DFT results

We ran GGA-PBEsol on NiCu (P-6m2) and found that its lattice constant a is 2.467 Å, its lattice constant c is 4.097 Å, its density is 9.398 g/cm³ and its mean distance to the nearest neighbour is 2.467 Å.
When 3R-MoSSe (R3m) is calculated with PBE+D3(BJ), the lattice constant a is 3.216 Å, the lattice constant c is 18.43 Å, the density is 6.246 g/cm³ and the mean distance to the nearest neighbour is 2.444 Å.
When Co-monticellite (CaCoSiO4) is calculated with PBE+U, the lattice constant a is 11.23 Å, the lattice constant b is 6.439 Å and the lattice constant c is 4.872 Å.
When rutile nickel difluoride (P42/mnm) ((001)-plane biaxial strain: +1.2%) is calculated with GGA-PBEsol, the lattice constant a is 4.692 Å, the lattice constant c is 3.010 Å, the density is 4.846 g/cm³, the mean distance to the nearest neighbour is 1.998 Å, the shortest distance from Ni to its first shell of neighbours is 1.998 Å and the longest distance from Ni to its first shell of neighbours is 2.004 Å. Experimentally, unstrained NiF2 (P42/mnm) has a density of 4.7 g/cm³ (298 K). Experimentally, unstrained NiF2 (tetragonal, P42/mnm) has a = 4.651, c = 3.084 Å.
When Tl3AsSe3 (R3m) is calculated with r²SCAN, the lattice constant a is 10.08 Å, the lattice constant c is 7.191 Å, the density is 7.282 g/cm³, the mean distance to the nearest neighbour is 2.733 Å and the shortest distance from Tl to its first shell of neighbours is 3.173 Å. Experiment gives it a = 9.8, c = 7.08 Å and a density of 7.7 g/cm³.
We ran GGA-PBE on Na3VO4 (trisodium orthovanadate) (I-42m) and found that its lattice constant a is 5.056 Å, its lattice constant c is 9.596 Å, its density is 2.490 g/cm³ and its mean distance to the nearest neighbour is 1.955 Å. Measurements on Na3VO4 (cubic) find a density of 2.722 g/cm³.
When a sheet of GeCrTe3 is calculated with GGA-PBE, the lattice constant a is 6.905 Å, the mean distance to the nearest neighbour is 2.615 Å, the height between the outermost atoms is 3.449 Å, the shortest distance from Ge to its first shell of neighbours is 2.414 Å and the longest distance from Ge to its first shell of neighbours is 2.629 Å.
We ran LDA on ordered Sn0.25Ge0.75O2 (C2/m) (-1% [001] uniaxial strain) and found that its lattice constant a is 8.943 Å, its lattice constant b is 5.924 Å, its lattice constant c is 4.440 Å, its density is 6.560 g/cm³, its mean distance to the nearest neighbour is 1.895 Å and its shortest distance from Sn to its first shell of neighbours is 2.011 Å.
When SmO (Fm-3m) (at 12 GPa) is calculated with GGA-PBE, the lattice constant a is 4.882 Å, the density is 9.497 g/cm³, the mean distance to the nearest neighbour is 2.441 Å and the shortest distance from Sm to another atom is 2.441 Å. Experiment gives SmO (Fm-3m) at ambient pressure a = 4.988 Å (diffraction).
When ordered In0.5Ga1.5O3 (Cm) ((100)-plane biaxial strain: -2.4%) is calculated with GGA-PBEsol, the lattice constant a is 11.32 Å, the lattice constant b is 3.099 Å, the lattice constant c is 6.590 Å, the density is 6.285 g/cm³, the mean distance to the nearest neighbour is 1.904 Å and the shortest distance from Ga to its first shell of neighbours is 1.801 Å.
We ran GGA-PBEsol on ordered Ge0.75Si0.25O2 (C2/m) (-0.8% [100] uniaxial strain) and found that its lattice constant a is 8.639 Å, its lattice constant b is 5.673 Å, its lattice constant c is 4.387 Å, its density is 5.776 g/cm³, its mean distance to the nearest neighbour is 1.824 Å and its shortest distance from Si to its first shell of neighbours is 1.784 Å.
We ran GGA-PBEsol on BaTiO3 (barium titanium oxide) (Pm) ((001)-plane biaxial strain: +0.5%) (remark: doubtful) and found that its lattice constant a is 3.988 Å, its lattice constant c is 4.042 Å, its mean distance to the nearest neighbour is 2.094 Å, its shortest distance from O to its first shell of neighbours is 1.844 Å and its longest distance from O to its first shell of neighbours is 2.004 Å.
We ran r²SCAN on stannite-type copper cadmium tin selenide (+1% [110] uniaxial strain) and found that its lattice constant a is 5.886 Å, its lattice constant c is 11.39 Å, its density is 5.672 g/cm³, its mean distance to the nearest neighbour is 2.475 Å, its shortest distance from Sn to its first shell of neighbours is 2.583 Å and its longest distance from Sn to its first shell of neighbours is 2.587 Å. Measurements on unstrained Cu2CdSnSe4 (I-42m) find a = 5.834, c = 11.404 Å (experimental column). Measurements on unstrained Cu2CdSnSe4 (tetragonal, I-42m) find a density of 5.75 g/cm³ (experimental).
When PbHgTe2 (R-3m) is calculated with r²SCAN, the lattice constant a is 4.480 Å, the lattice constant c is 21.71 Å, the density is 8.752 g/cm³ and the mean distance to the nearest neighbour is 3.127 Å.
We ran GGA-PBEsol on 2H delafossite copper indium oxide ((0001)-plane biaxial strain: -1%) and found that its lattice constant a is 3.267 Å, its lattice constant c is 11.65 Å, its density is 6.487 g/cm³, its mean distance to the nearest neighbour is 1.922 Å and its strain normal to the (0001) plane is 0.639 %.
When 1T-TiTe2 (P-3m1) is calculated with PBE+D3(BJ), the lattice constant a is 3.695 Å, the lattice constant c is 6.374 Å, the density is 6.677 g/cm³, the mean distance to the nearest neighbour is 2.748 Å, the shortest distance from Te to its first shell of neighbours is 2.748 Å and the longest distance from Te to its first shell of neighbours is 2.748 Å. In experiments on it, a = 3.767, c = 6.492 Å (single crystal) and the density is 6.28 g/cm³.
When Ba3ZrTi2O9 (P4mm) (-2% biaxial strain in the (001) plane) is calculated with GGA-PBEsol, the lattice constant a is 3.971 Å, the lattice constant c is 12.50 Å, the density is 6.259 g/cm³, the mean distance to the nearest neighbour is 2.107 Å, the shortest distance from O to its first shell of neighbours is 1.817 Å and the longest distance from O to its first shell of neighbours is 2.233 Å.
When an atomically thin sheet of ZnAl2S4 (zinc aluminum sulfide) is calculated with GGA-PBEsol, the lattice constant a is 3.639 Å, the mean distance to the nearest neighbour is 2.257 Å and the height between the outermost atoms is 8.915 Å.
When Mo3SnS5Se3 (P3m1) (-2% [11-20] uniaxial strain) is calculated with PBE+D3(BJ), the lattice constant a is 3.305 Å, the lattice constant c is 24.45 Å, the density is 5.848 g/cm³, the mean distance to the nearest neighbour is 2.480 Å, the shortest distance from Se to its first shell of neighbours is 2.523 Å and the longest distance from Se to its first shell of neighbours is 2.549 Å.
When HfCrNbN3 (Imm2) (under 16 GPa) is calculated with GGA-PBEsol, the lattice constant a is 3.016 Å, the lattice constant b is 4.290 Å, the lattice constant c is 9.002 Å, the density is 10.42 g/cm³ and the mean distance to the nearest neighbour is 2.083 Å.
We ran r²SCAN on NiHg4 (Im-3m) (under 1.5 GPa) and found that its lattice constant a is 6.056 Å, its density is 12.88 g/cm³, its mean distance to the nearest neighbour is 2.622 Å, its shortest distance from Ni to its first shell of neighbours is 2.622 Å, its longest distance from Ni to its first shell of neighbours is 2.622 Å and its change in volume is -2.074 %. In the lab, NiHg4 (bcc, Im-3m) at ambient pressure shows a = 6.016 Å.
When ordered Ge0.5Si0.5O2 (C2) ((001)-plane biaxial strain: +0.8%) is calculated with LDA, the lattice constant a is 4.931 Å, the lattice constant b is 8.943 Å, the lattice constant c is 8.254 Å, the density is 3.006 g/cm³, the mean distance to the nearest neighbour is 1.641 Å and the shortest distance from Si to its first shell of neighbours is 1.604 Å.
We ran GGA-PBE on PbZnSe2 (P3m1) (at 1 GPa) and found that its lattice constant a is 4.103 Å, its lattice constant c is 8.220 Å, its density is 5.967 g/cm³, its mean distance to the nearest neighbour is 2.591 Å, its shortest distance from Zn to its first shell of neighbours is 2.468 Å and its longest distance from Zn to its first shell of neighbours is 2.585 Å.
We ran GGA-PBEsol on ZrWN2 (R-3m) and found that its lattice constant a is 3.151 Å, its lattice constant c is 15.01 Å, its density is 11.69 g/cm³ and its mean distance to the nearest neighbour is 2.193 Å.
We ran GGA-PBE on Ti5Nb2N7 (C2/m) ((010)-plane biaxial strain: +0.75%) and found that its lattice constant a is 10.18 Å, its lattice constant b is 3.020 Å, its lattice constant c is 9.192 Å, its density is 6.180 g/cm³, its mean distance to the nearest neighbour is 2.128 Å and its shortest distance from N to its first shell of neighbours is 2.109 Å.
When TaNb2N3 (Cm) ((001)-plane biaxial strain: -1.6%) is calculated with r²SCAN, the lattice constant a is 7.577 Å, the lattice constant b is 2.901 Å, the lattice constant c is 5.914 Å, the density is 10.67 g/cm³, the mean distance to the nearest neighbour is 2.194 Å and the shortest distance from Nb to its first shell of neighbours is 2.191 Å.
We ran GGA-PBE on Heusler MnNi2Ge (Fm-3m) (at 5 GPa) and found that its lattice constant a is 5.751 Å, its density is 8.554 g/cm³, its mean distance to the nearest neighbour is 2.490 Å, its shortest distance from Ge to its first shell of neighbours is 2.490 Å, its longest distance from Ge to its first shell of neighbours is 2.490 Å and its change in volume is -2.871 %. In experiments on MnNi2Ge (L2_1 Heusler, cubic, Fm-3m) at ambient pressure, a = 5.822 Å (300 K, x-ray diffraction).
When CoFe (P21/m) is calculated with GGA-PBE, the lattice constant a is 2.464 Å, the lattice constant b is 4.004 Å, the lattice constant c is 4.697 Å, the density is 8.367 g/cm³ and the mean distance to the nearest neighbour is 2.428 Å. As measured, CoFe (wairauite, Pm-3m) has a density of 8.2 g/cm³.
We ran GGA-PBEsol on NaLaZr2O6 (Imm2) (+1% [010] uniaxial strain) and found that its lattice constant a is 5.777 Å, its lattice constant b is 8.140 Å, its lattice constant c is 5.715 Å, its density is 5.441 g/cm³, its mean distance to the nearest neighbour is 2.143 Å and its shortest distance from Zr to its first shell of neighbours is 2.073 Å.
When SrTiO3 (strontium titanium oxide) (P4/mbm) ((110)-plane biaxial strain: -0.8%) is calculated with GGA-PBEsol, the lattice constant a is 5.501 Å, the lattice constant c is 3.865 Å, the density is 5.210 g/cm³, the mean distance to the nearest neighbour is 2.097 Å, the shortest distance from O to its first shell of neighbours is 1.932 Å and the longest distance from O to its first shell of neighbours is 1.957 Å. As measured, unstrained SrTiO3 (Pm-3m) has a density of 5.13 g/cm³ (specific gravity).
When Co2NiSi6 (Fmmm) is calculated with GGA-PBEsol, the lattice constant a is 5.319 Å, the lattice constant b is 5.323 Å, the lattice constant c is 16.02 Å, the density is 5.054 g/cm³ and the mean distance to the nearest neighbour is 2.294 Å.
We ran PBE+U on La2VCrO6 (P21/c) and found that its lattice constant a is 5.576 Å, its lattice constant b is 5.634 Å, its lattice constant c is 9.674 Å and its β of the conventional cell is 125.0 °.